Calculated properties

Within r2SCAN, cesium zinc cadmium arsenide (Cs2ZnCdAs2) (space group P-4m2) is found to have a calculated VBM–CBM gap of 0.2 eV.
Within PET-OMAD-S (machine-learned potential), LaYSbAs (space group R3m) is found to have a bulk modulus B0 of 62 GPa.
Within HSE06, molybdenum ruthenium iridium oxide (MoRuIrO6) (space group P-3m1) (under 4 GPa pressure) is found to have a highest spin magnetic moment among all atomic sites of 1.808 Bohr magnetons.
Within PBE0, SrGaSiH (space group P3m1) ((10-10) plane strained biaxially by +2.4%) is found to have a calculated VBM–CBM gap of 1.5 eV.
Within PBEsol, Mo2WIn3O12 (space group C2/m) is found to have a V/N of 12 Å3/atom.
Within PET-MAD-S 1.6 (machine-learned potential), cubic titanium hydride (under uniaxial strain of +2% in the [110] direction, other dimensions fixed) (remark: doubtful: the cells may differ in a second way, such as a distortion that only some of them made, so their differences needn't come from the stated change; without LO-TO splitting) is found to have an ω_max(Γ) of 1317 cm⁻¹.
intermetallic TiNiCu2 (space group F-43m) was studied in r2SCAN, where its V/N equals 12 Å3/atom.
C4H9NO4Te (space group Pc) was studied in HSE06+D3, where its calculated minimum direct band gap equals 4.411 eV.
BaNiTe2O8 (space group R-3) (spins 120° spiral) was studied in LDA+U, where its calculated VBM–CBM gap equals 1.1 eV.
intermetallic Cu5Pt7 (space group P3m1) was studied in BLYP (remark: doubtful: it includes the strain energy of another functional's geometry), where its formation energy per atom equals 0.0 eV per atom.
Within AM05+U, strontium nickel oxide (Sr3NiO4) (space group Pm-3m) (lattice fixed to that of Sr3PbO4) (remark: doubtful) is found to have a conduction-band effective mass of 1.83 m₀.
Within r2SCAN, Yb4As2O (space group I4/mmm) is found to have a formation energy per atom of -2.2 eV per atom.
intermetallic PtPd7 (space group Cmmm) (uniaxially strained by +1.5% along [001]) was studied in PET-MAD-S 1.6 (machine-learned potential), where its V/N equals 15 Å3/atom.
calcium copper oxide (CaCuO2) (space group P2_1/m) (under 6 GPa pressure) was studied in r2SCAN, where its D(E) averaged from about 0.2 eV below to about 0.2 eV above EF equals 0.229 states/eV per atom.
Y6AsS4 (space group Cmcm) was studied in r2SCAN, where its V/N equals 23 Å3/atom.
Within r2SCAN, KAgC2N2 (space group R-3m) (uniaxially strained by -1% along [1-100]) is found to have a V/N of 23 Å3/atom. As measured, unstrained KAgC2N2 (P-31c) has a volume of 23.02 Å³/atom (diffraction).
Within HSE06, HfNiSi3 (space group P2/m) (-1.6% biaxial strain in the (100) plane) is found to have a D(E) averaged from about 0.2 eV below to about 0.2 eV above EF of 0.142 states/eV per atom, a strain energy of 8.712 meV atom⁻¹ and an average in-plane stress (σxx + σyy)/2 (tensile > 0) of -6.009 GPa.
Within rev-vdW-DF2, tin rhenium molybdenum sulfide (SnReMoS6) (space group P3m1) is found to have a formation energy per atom of -0.4 eV per atom.
hafnium niobium vanadium nitride (HfNb5VN7) (space group I4mm) was studied in r2SCAN, where its D(E) averaged from about 0.4 eV below to about 0.4 eV above EF equals 0.394 states/eV per atom, its spin polarisation near the Fermi level equals 8.52 % and its highest spin magnetic moment among all atomic sites equals 1.837 Bohr magnetons.
Within HSE06, Cu3AsSe4 (space group P-43m) (-1% uniaxial strain along [001]) is found to have a D(E) averaged from about 0.2 eV below to about 0.2 eV above EF of 0.164 states/eV per atom.
chromium gold silicide (Cr2Au5Si) (space group Pbam) was studied in PBEsol (remark: not the ground state), where its D(E) averaged from about 0.4 eV below to about 0.4 eV above EF equals 0.450 states/eV per atom, its spin polarisation near the Fermi level equals -0.98 % and its highest spin magnetic moment among all atomic sites equals 3.214 Bohr magnetons.
Within r2SCAN, intermetallic Ni3Au2CuSn2 (space group Pm) is found to have a minimum first-shell distance around Cu of 2.594 Å and a longest Cu–neighbour distance in the first coordination sphere of 2.987 Å.
intermetallic Ag7In2 (space group P-3m1) was studied in PBEsol, where its V/N equals 18 Å3/atom.
hafnium iridium rhodium arsenide (Hf4IrRh3As4) (space group P-43m) was studied in PET-OMAD-S+D3(BJ) (machine-learned potential), where its longitudinal acoustic velocity (polycrystalline average) equals 4.758 km s⁻¹, its polycrystalline shear wave velocity equals 2.277 km s⁻¹ and its Debye characteristic temperature from elastic data equals 292.1 K.
Within PBEsol, SrPb2Te3 (space group P-3m1) is found to have a bulk modulus B0 of 41 GPa.
Within PET-OMat-S (machine-learned potential), CsRbZn2SbP (space group P-3m1) is found to have a V/N of 32 Å3/atom.
Within HSE06+D3, C2N2S3 (space group Pnma) is found to have a lattice constant a of 9.872 Å, a lattice constant b of 12.90 Å, a unit cell dimension c of 4.499 Å, a density of 1.718 g cm⁻³, a mean NN distance of 1.435 Å and a minimum first-shell distance around S of 1.678 Å. When C2N2S3 (Pnma) is measured, a = 10.06, b = 12.715, c = 4.24 Å (diffraction, on the paper's own axes).
RbKC2O2 (space group Cmcm) (under uniaxial strain of +3% in the [010] direction, other dimensions fixed) was studied in LDA (remark: doubtful), where its direction-averaged hole mass mh (harmonic mean) equals 2.754 m₀.
HgPb3Se2Te2 (space group R3m) was studied in HSE06, where its density equals 8.314 g cm⁻³, its mean NN distance equals 2.988 Å, its lattice constant a equals 4.434 Å, its unit cell dimension c equals 43.48 Å and its mean distance d_avg of the 6 nearest atoms from the Hg site equals 3.037 Å.
Within r2SCAN+D3(BJ), hafnium tin platinum telluride (HfSn2PtTe8) (space group P2/m) is found to have a mean distance d_avg of the 3 nearest atoms from the Te site of 2.876 Å.
RhAu8 (space group I4/mmm) (+3% uniaxial strain along [001]) was studied in PET-OMat-S (machine-learned potential), where its V/N equals 18 Å3/atom.
intermetallic LaNiBi2 (space group P4/nmm) was studied in PBEsol, where its D(E) averaged from about 0.2 eV below to about 0.2 eV above EF equals 0.688 states/eV per atom.